Calculated properties

| Compound | Symmetry | System | Method | Volume per atom [Å³ per atom] | observed |
|---|---|---|---|---|---|
| ZrSnS4 | P2/m | - | PET-MAD-S 1.6+D3(BJ) (machine-learned potential) | 23.0 | - |
| TiNi (titanium nickelide) | P4/nmm | - | PET-OMAD-S (machine-learned potential) | 13.1 | TiNi (P21/m): volume = 13.70 Å³/atom (diffraction) |
| Pb3MgSnS5 | I4mm | - | DFT (PBEsol) | 24.1 | - |
| Bi4AsO4I | C2/m | -1.5% uniaxial strain along [001] | DFT (PBEsol) | 19.4 | - |
| ordered In0.5GaAl0.5O3 | Cm | - | SevenNet-l3i5 (machine-learned potential) | 11.6 | - |
| FePtNi6 | Pmm2 | - | PET-OMat-S (machine-learned potential) | 11.6 | - |
| CaPbTi2O6 | P4mm | +1.2% uniaxial strain along [110] | DFT (PBEsol) | 12.0 | - |
| HfW2MoN4 | P-3m1 | (11-20) in-plane biaxial strain of +2.4% | PET-MAD-S 1.6 (machine-learned potential) | 10.7 | - |
| fluorite-type PtSn2 | - | - | MACE-MPA-0 (machine-learned potential) | 23.5 | volume = 22.25 Å³/atom (diffraction) |
| TiV4Si3 | I4/mcm | (001) in-plane biaxial strain of +2.4% | MACE-MPA-0 (machine-learned potential) | 13.8 | - |
| La2PbSnS6 | I4/m | - | DFT (PBE) | 26.1 | - |
| MnWSb2 | P-3m1 | at 3 GPa | DFT (PBE) | 19.8 | - |